DFT results

When ScTiW$_{4}$ (#216) (fixed ScTiFe$_{4}$ cell) is calculated with LDA (VWN), the calculated band gap is 0.00 eV. We ran GGA-PBEsol on Cu$_{2}$InGaSeTe$_{3}$ (#1) (under 6 GPa) and found that its calculated band gap is 0.40 eV. We ran HSE on Cs$_{3}$Sc$_{2}$AlSb$_{3}$H$_{3}$ (#146) and found that its calculated band gap is 2.21 eV. When CrAu$_{5}$ (#123) is calculated with LDA (remark: not the ground state), the calculated band gap is 0.00 eV. When YAl$_{2}$GaN$_{4}$ (#6) is calculated with HSE, the calculated band gap is 3.38 eV. When InSbO$_{3}$ (#160) (under 1.5 GPa) is calculated with r2SCAN0, the calculated band gap is 5.60 eV. We ran r²SCAN on ZnPb2S3 (Immm) and found that its calculated band gap is 0.36 eV. When magnesium oxide (MgO) (+1.6% [110] uniaxial strain) is calculated with r²SCAN, the calculated band gap is 5.50 eV. As measured, unstrained MgO (Fm-3m) has a band gap of 7.8 eV. We ran DD-r2SCANH on CaCdZnS$_{3}$ (#8) and found that its calculated band gap is 3.85 eV. We ran CAM-B3LYP on BaSr$_{2}$MgSi$_{2}$O$_{8}$ (#164) and found that its calculated band gap is 9.93 eV. When Fe2P2O7 (C2/m) is calculated with HSE, the calculated band gap is 1.17 eV. When Hf$_{2}$RuRh (#225) is calculated with LDA, the calculated band gap is 0.00 eV. We ran GGA-PBEsol on Au$_{4}$Zn (#139) and found that its calculated band gap is 0.00 eV. We ran HSE on CuAsTe (P-3m1) and found that its calculated band gap is 0.00 eV. We ran HSE on Ge$_{2}$N$_{2}$O (#44) and found that its calculated band gap is 4.27 eV. We ran AM05 on SbRh$_{3}$ (#221) (fixed VRh$_{3}$ cell) and found that its calculated band gap is 0.00 eV. When LiLu2NbO6 (R3) (on the lattice of LiLa2NbO6) is calculated with GGA-PBEsol, the calculated band gap is 3.21 eV. When CuInSiS$_{4}$ (#82) (biaxially strained by +1% in the (001) plane, cell otherwise fixed) is calculated with r2SCAN+D4, the calculated band gap is 1.82 eV. We ran LAK on vanadium dioxide(R) (under uniaxial strain of +2% in the [110] direction, other dimensions fixed) and found that its calculated band gap is 0.00 eV. Measurements on unstrained VO2 (phase not stated) find a band gap of 0.6 eV (approximate value). When rocksaline MgMoN$_{2}$ (under 3 GPa) is calculated with LDA, the calculated band gap is 0.76 eV. When CsLi$_{2}$Sb (#38) is calculated with LMBJ, the calculated band gap is 1.85 eV. We ran HSE on Mg$_{4}$PdSn (#97) (fixed Mg$_{4}$PdAl cell) and found that its calculated band gap is 0.00 eV. We ran rev-vdW-DF2 on Si2Te3 (R-3m) and found that its calculated band gap is 0.00 eV. In the lab, Si2Te3 (hexagonal, P-31c) shows a band gap of 1.89 eV. We ran OFR2 on RuGe (Pnma) (on the lattice of NiGe) and found that its calculated band gap is 0.00 eV. In the lab, unstrained RuGe (B20 cubic, P213) shows a band gap of 0.15 eV (ceramic, electrical resistivity). When F2GaO6ScSe2 (Pm) (on the lattice of LuScSe2O6F2) is calculated with HSE, the calculated band gap is 3.74 eV. When In$_{4}$NPSbAs (#82) is calculated with HSE, the calculated band gap is 0.26 eV. When beta-MoNi$_{4}$ ((001) in-plane biaxial strain of -1.5%) is calculated with HISS, the calculated band gap is 0.00 eV. When unstrained MoNi4 (I4/m) is measured, the band gap is 0 eV (metallic, no gap). When Ta$_{2}$MoCB$_{2}$ (#6) is calculated with HSE, the calculated band gap is 0.00 eV. When δ-Al3Ni2 (P-3m1) (-1% uniaxial strain along [11-20]) is calculated with HSE, the calculated band gap is 0.00 eV. We ran HSE on MgHgZn$_{2}$Se$_{4}$ (#115) and found that its calculated band gap is 1.66 eV. When ordered LiCl$_{0.75}$Br$_{0.25}$ (#221) is calculated with HSE, the calculated band gap is 7.32 eV. We ran HISS on Ni$_{3}$AuSn$_{2}$ (#191) (fixed Ni$_{3}$InSn$_{2}$ cell) and found that its calculated band gap is 0.00 eV.